Computed values

Al2YSi2 (P-3m1) by DFT (PBEsol) → calculated density 3.374 g/cm^3, mean nearest-neighbor separation 2.579 Å, unit-cell parameter a 4.174 Å, lattice constant c 6.493 Å, ⟨d⟩ from the Y site to its 6 NNs 2.933 Å [experimental value: a = 4.195, c = 6.581 Å (diffraction)]